Simulation summary

[DFT (r2SCAN)] wurtzite ZnS (P6₃mc, No. 186) (remark: doubtful: it includes the strain energy of another functional's geometry): total energy with respect to the P3m1 structure = 1.71 meV atom⁻¹
[DFT (PBE)] TiMn₅Sn₂ (Amm2, No. 38) (remark: doubtful): formation energy per atom = 0.0 eV atom⁻¹
[DFT (PBEsol)] Ga₅AlP₃As₃ (Pmm2, No. 25), +2% [001] uniaxial strain: atomic volume = 22 A^3/atom
[PET-OMat-S+D3(BJ) (machine-learned potential)] ZrSSe (P3m1, No. 156): shear modulus (VRH average) = 27.12 GPa, Young's modulus E in the Hill approximation = 66.71 GPa, single-crystal elastic constant C11 = 123.2 GPa, single-crystal elastic constant C12 = 30.32 GPa, single-crystal elastic constant C13 = 13.75 GPa, single-crystal elastic constant C33 = 49.53 GPa
[DFT (PBEsol)] rhombohedral GeTe, -1.6% equibiaxial strain in (0001): total energy per atom referenced to zero strain = 4.535 meV atom⁻¹, mean in-plane stress (negative in compression) = -1.708 GPa
[PET-OMAD-S (machine-learned potential)] Hf₃CN₂ (P2/m, No. 10), +2% equibiaxial strain in (100): atomic volume = 12 A^3/atom
[DFT (PBE)] HfTe₅, 2D form: calculated E_g = 0.0 eV
[optB88-vdW] Au2ZnSiH8 (P3m1) (remark: doubtful): mean density of states in a window of roughly ±0.4 eV centred on E_F = 0.135 states/eV per atom
[RPBE+D3] BiSb₃Te₆, 2D form, +2% in-plane biaxial strain: effective mass of electrons = 0.10 mₑ
[DFT (PBEsol)] wurtzite GaP (P63mc): atomic volume = 21 A^3/atom; vs experiment: GaP (F-43m): volume 20.24 Å³/atom (diffraction)
[DFT (PBE)] WZ InP, applied [11-20]–[1-100] shear of +2.25% (remark: without LO-TO splitting): ω_max(Γ) = 314 cm⁻¹; vs experiment: unstrained InP (zinc blende (B3), F-43m): highest zone-centre phonon 306.9 cm⁻¹ (confocal micro-Raman)
[DFT (PBE)] ordered Mg₀.₄Zn₀.₆O (R-3m, No. 166), at 9 GPa: calculated minimum vertical band gap = 1.898 eV; vs experiment: Mg0.4Zn0.6O (alloy, wurtzite, P63mc): optical gap 4.35 eV (film, 298 K, approximate, excitonic absorption edge, barrier layers, optical transmittance)
[GFN1-xTB (tight binding)] ordered PbS₀.₂₅Se₀.₇₅ (Imma, No. 74): Γ-point frequency of the computational cell's topmost phonon branch = 247.5 cm⁻¹
[DFT (PBEsol)] ordered Ge₀.₅Si₀.₅O₂ (Cmmm, No. 65), +1.6% [100] uniaxial strain: frequency of the lowest Γ-point optical mode (negative values denote imaginary frequencies) = 186.3 cm⁻¹, average electronic part of the relative permittivity = 3.901
[DFT (PBE)] ZnBi₂Te₄, 2D form, +2.4% in-plane biaxial strain: total energy per atom referenced to zero strain = 7.033 meV atom⁻¹, average in-plane stress σ_2D (+ tensile, − compressive) = 1.962 N/m
[DFT (PBEsol)] BaNb3O6 (R3m), +0.5% uniaxial strain along [0001]: avg. transverse strain ε_T = -0.051 %
[DFT (r2SCAN)] ordered SnS₁.₅Se₀.₅, 2D form (remark: doubtful): CBM depth below vacuum = 5.1 eV
[PW91] ordered In₀.₅Ga₀.₅N (R-3m, No. 166): atomic volume = 11 A^3/atom
[rev-vdW-DF2] rock salt BaSe (Fm-3m, No. 225), (001)-plane biaxial strain: +2.4%, cell clamped out of plane (remark: without LO-TO splitting): ω_max(Γ) = 112 cm⁻¹; vs experiment: unstrained BaSe (Fm-3m): highest zone-centre phonon 100 cm⁻¹ (infrared reflection TO mode)
[GFN1-xTB (tight binding)] In₃Ga₂AlAs₆ (P3m1, No. 156) (remark: without LO-TO splitting): ω_max(Γ) = 319 cm⁻¹
[GLLB-SC] GaN (P-6m2): calculated E_g = 2.8 eV; vs experiment: GaN (P63mc): band gap 3.39 eV (300 K)
[PET-OMAD-S (machine-learned potential)] Ba₂BiTaO₆ (Pmm2, No. 25): atomic volume = 17 A^3/atom
[DFT (r2SCAN)] CaCu₂O₄ (I4₁/a, No. 88), -1.5% equibiaxial strain in (001): a-axis lattice constant = 5.631 Å, unit-cell parameter c = 9.499 Å, crystallographic density D_x = 5.097 g/cm^3, average nearest-neighbour interatomic distance = 1.913 Å, shortest Ca–neighbor distance in the first coordination shell = 2.417 Å, longest center-to-vertex distance in the Ca coordination polyhedron = 2.424 Å
[DFT (PBEsol)] Ti₂AuCu (P4mm, No. 99): atomic volume = 15 A^3/atom